2H-NbS2 (P63/mmc, #194), Cl-for-S substitution, 1 of 16 replaced by MS-B86bl (remark: doubtful: it includes the strain energy of another functional's geometry) => substitution energy E_sub -0.75 eV
SrBiSe2F, Ge-for-Bi substitution in a sheet, 1 of 4 replaced by r²SCAN (remark: doubtful) => net spin magnetisation per cell 0.125 μB, maximum site-projected spin moment 0.028 μB
ZnInNO (Pmc21), Cd substituting for In, 1 in 8 by LDA => calculated energy separation between the highest filled and lowest empty states 0.000 eV
triclinic Zn12Si5GeO24 (P1, #1) by HSE06 => mh* (harmonic average over directions) 3.068 m₀
monoclinic IrRh2Co4(100) slab (C2/m, #12), 8.5 Å thick by PBEsol => magnetic moment per atom 1.23 μB/atom
triclinic InAl9Sb10 (P1, #1), neutral Al vacancy defect (site 9 of 9), simulation box of 40 atoms by PBEsol => calculated maximum gap around the Fermi energy 0.635 eV, calculated energy separation between the highest filled and lowest empty states 0.000 eV
monoclinic GeTe (P21, #4) by LDA => volume per atom 28.9 Å³/atom; vs experiment: GeTe (Fm-3m): volume 27.16 Å³/atom (diffraction)
SrV3O7 (Pmmn) by PBEsol+U+SOC => calculated maximum gap around the Fermi energy 2.349 eV, calculated energy separation between the highest filled and lowest empty states 2.349 eV